DFT results

When Co4Rh (I4/m) (+2% biaxial strain in the (001) plane) is calculated with r²SCAN, the near-Fermi-level density of states (DOS, window half-width ≈ 0.2 eV) is 0.773 states/eV per atom, the degree of spin polarisation around E_F is -62.58 %, the largest on-site spin moment is 2.027 μB and the strain energy is 5.093 meV per atom.
When CaAgSi3 (I4mm) is calculated with MS0, the near-Fermi-level density of states (DOS, window half-width ≈ 0.2 eV) is 0.202 states/eV per atom.
When In2Se (P-3m1) is calculated with HSE06, the near-Fermi-level density of states (DOS, window half-width ≈ 0.2 eV) is 0.266 states/eV per atom and the avg. Fermi velocity v_F is 6.777 10⁵ m/s.
When NbCoGa2 (P4/mmm, no. 123) (under uniaxial strain of -3% in the [100] direction, other dimensions fixed) is calculated with r²SCAN, the near-Fermi-level density of states (DOS, window half-width ≈ 0.2 eV) is 0.396 states/eV per atom, the avg. Fermi velocity v_F is 4.983 10⁵ m/s, the degree of spin polarisation around E_F is 1.61 %, the largest on-site spin moment is 0.753 μB, the strain energy is 11.37 meV per atom and the uniaxial tensile stress (negative in compression) is -9.106 GPa.
When TiPdCuGa (F-43m, no. 216) is calculated with HSE06, the near-Fermi-level density of states (DOS, window half-width ≈ 0.2 eV) is 0.298 states/eV per atom, the avg. Fermi velocity v_F is 4.347 10⁵ m/s, the Hill shear modulus is 38.24 GPa, the Young's modulus E in the Hill approximation is 106.2 GPa, the elastic modulus C11 is 168.4 GPa and the elastic modulus C12 is 152.5 GPa.
We ran OFR2 on MgAl5 (P-62m, no. 189) (remark: doubtful) and found that its near-Fermi-level density of states (DOS, window half-width ≈ 0.2 eV) is 0.417 states/eV per atom.
When Nb2Pd2LiAg (Amm2, no. 38) is calculated with BEEF-vdW, the near-Fermi-level density of states (DOS, window half-width ≈ 0.2 eV) is 0.831 states/eV per atom.
We ran HSE06 on VSn2S2Se4 (P3m1, no. 156) (keeping the TaSn2S2Se4 lattice) and found that its near-Fermi-level density of states (DOS, window half-width ≈ 0.2 eV) is 0.244 states/eV per atom, its degree of spin polarisation around E_F is 62.07 % and its largest on-site spin moment is 1.854 μB.
We ran r²SCAN on TiNiSi4 (R-3m, no. 166) and found that its near-Fermi-level density of states (DOS, window half-width ≈ 0.2 eV) is 0.325 states/eV per atom, its Hill shear modulus is 85.32 GPa, its Young's modulus E in the Hill approximation is 212.9 GPa, its elastic modulus C11 is 238.3 GPa, its elastic modulus C12 is 107.4 GPa and its elastic modulus C13 is 67.57 GPa.
When fcc calcium (Fm-3m, no. 225) (under uniaxial strain of +3% in the [111] direction, other dimensions fixed) is calculated with LDA, the near-Fermi-level density of states (DOS, window half-width ≈ 0.2 eV) is 1.200 states/eV per atom, the avg. Fermi velocity v_F is 3.173 10⁵ m/s, the free-carrier plasma energy averaged over all directions is 3.287 eV, the basal-plane Drude plasma energy ħω_p is 3.172 eV, the c-axis unscreened plasma energy is 3.507 eV and the (ρλ)_avg over directions is 13.34 10⁻¹⁶ Ω m².
We ran r²SCAN on Rb2PdF5 (P4/mmm) (-2.4% biaxial strain in the (100) plane) and found that its near-Fermi-level density of states (DOS, window half-width ≈ 0.2 eV) is 0.061 states/eV per atom, its strain energy is 6.443 meV per atom and its mean biaxial stress (tension positive) is -2.355 GPa.
We ran PBEsol on SrAlSi (I41md, no. 109) and found that its near-Fermi-level density of states (DOS, window half-width ≈ 0.2 eV) is 0.420 states/eV per atom, its free-carrier plasma energy averaged over all directions is 3.764 eV, its basal-plane Drude plasma energy ħω_p is 3.912 eV, its c-axis unscreened plasma energy is 3.450 eV, its (ρλ)_avg over directions is 19.03 10⁻¹⁶ Ω m² and its in-plane ρλ product is 18.30 10⁻¹⁶ Ω m².
When Ni3Ge (P63/mmc, no. 194) (keeping the Ni3Sn lattice) is calculated with r2SCAN+SOC, the near-Fermi-level density of states (DOS, window half-width ≈ 0.2 eV) is 0.816 states/eV per atom.
When Ge6SiC (P3m1, no. 156) (ε_biax = +1.5% in the (0001) plane, all other strains zero) is calculated with HSE06, the near-Fermi-level density of states (DOS, window half-width ≈ 0.2 eV) is 0.064 states/eV per atom, the strain energy is 5.717 meV per atom and the mean biaxial stress (tension positive) is 2.966 GPa.
We ran OFR2 on TiAg2 (Cmcm, no. 63) (keeping the TiCu2 lattice) and found that its near-Fermi-level density of states (DOS, window half-width ≈ 0.2 eV) is 0.475 states/eV per atom.
We ran PBEsol on dihafnium sulfide (Hf2S) (P63/mmc, no. 194) (biaxially strained by +1.2% in the (10-10) plane) (remark: doubtful) and found that its near-Fermi-level density of states (DOS, window half-width ≈ 0.2 eV) is 0.496 states/eV per atom.
When PtPd (Pmmn, no. 59) is calculated with PBEsol, the near-Fermi-level density of states (DOS, window half-width ≈ 0.2 eV) is 1.931 states/eV per atom, the avg. Fermi velocity v_F is 2.739 10⁵ m/s, the free-carrier plasma energy averaged over all directions is 6.991 eV and the (ρλ)_avg over directions is 4.521 10⁻¹⁶ Ω m².
Measurements on unstrained TiSi2 (Fddd) find a plasma energy of 4.2 eV (Drude fit to optical constants). When C54 titanium disilicide (biaxially strained by +1% in the (010) plane) is calculated with PBEsol, the near-Fermi-level density of states (DOS, window half-width ≈ 0.2 eV) is 0.374 states/eV per atom, the free-carrier plasma energy averaged over all directions is 5.074 eV, the (ρλ)_avg over directions is 12.31 10⁻¹⁶ Ω m², the strain energy is 3.956 meV per atom and the mean biaxial stress (tension positive) is 4.419 GPa.
When Mo2RuNi (P4/mmm) is calculated with HSE06, the near-Fermi-level density of states (DOS, window half-width ≈ 0.2 eV) is 0.436 states/eV per atom and the avg. Fermi velocity v_F is 7.589 10⁵ m/s.
When BaNaMg2In2 (P-3m1, no. 164) (keeping the BaCaMg2In2 lattice) is calculated with vdW-DF-cx, the near-Fermi-level density of states (DOS, window half-width ≈ 0.2 eV) is 0.685 states/eV per atom.
We ran r2SCAN-L on MgHf2C (P63/mmc, no. 194) (keeping the MgTi2C lattice) and found that its near-Fermi-level density of states (DOS, window half-width ≈ 0.2 eV) is 0.735 states/eV per atom.
When LaC8 (P6/mmm) is calculated with r²SCAN, the near-Fermi-level density of states (DOS, window half-width ≈ 0.2 eV) is 0.178 states/eV per atom.
We ran HSE06 on Ga5N4Sb (Imm2, no. 44) (keeping the Ga5N4As lattice) and found that its near-Fermi-level density of states (DOS, window half-width ≈ 0.2 eV) is 0.071 states/eV per atom.
We ran r2SCAN+SOC on BaCdCu2Zn (I-4m2, no. 119) (keeping the BaCdAu2Zn lattice) and found that its near-Fermi-level density of states (DOS, window half-width ≈ 0.2 eV) is 0.453 states/eV per atom.
When Al2Cu (Pmmm, no. 47) is calculated with optB86b-vdW, the near-Fermi-level density of states (DOS, window half-width ≈ 0.2 eV) is 0.295 states/eV per atom.
We ran PBEsol on ScHf3C2S2 (P3m1, no. 156) and found that its near-Fermi-level density of states (DOS, window half-width ≈ 0.2 eV) is 0.334 states/eV per atom, its Hill shear modulus is 128.4 GPa, its Young's modulus E in the Hill approximation is 308.8 GPa, its elastic modulus C11 is 328.9 GPa, its elastic modulus C12 is 86.23 GPa and its elastic modulus C13 is 97.95 GPa.
When Fe7NiN2 (I4/mmm, no. 139) is calculated with rev-vdW-DF2, the near-Fermi-level density of states (DOS, window half-width ≈ 0.2 eV) is 0.870 states/eV per atom, the degree of spin polarisation around E_F is -34.66 % and the largest on-site spin moment is 2.942 μB.
We ran HSE06 on SnGe2Pb5 (R3m, no. 160) and found that its near-Fermi-level density of states (DOS, window half-width ≈ 0.2 eV) is 0.167 states/eV per atom.
When TiRhAg2 (I4/mmm, no. 139) (under an applied pressure of 1.5 GPa) is calculated with PBEsol, the near-Fermi-level density of states (DOS, window half-width ≈ 0.2 eV) is 0.415 states/eV per atom and the avg. Fermi velocity v_F is 4.059 10⁵ m/s.
When NbCd3 (Pm-3m, no. 221) is calculated with HSE06, the near-Fermi-level density of states (DOS, window half-width ≈ 0.2 eV) is 0.370 states/eV per atom and the avg. Fermi velocity v_F is 5.489 10⁵ m/s.
When PtNiSe4 (C2/m) is calculated with SCAN+rVV10, the near-Fermi-level density of states (DOS, window half-width ≈ 0.2 eV) is 0.357 states/eV per atom.
We ran WC+SOC on scandium diboride (ScB2) (P6/mmm, no. 191) (keeping the AlB2 lattice) and found that its near-Fermi-level density of states (DOS, window half-width ≈ 0.2 eV) is 0.277 states/eV per atom and its avg. Fermi velocity v_F is 6.379 10⁵ m/s.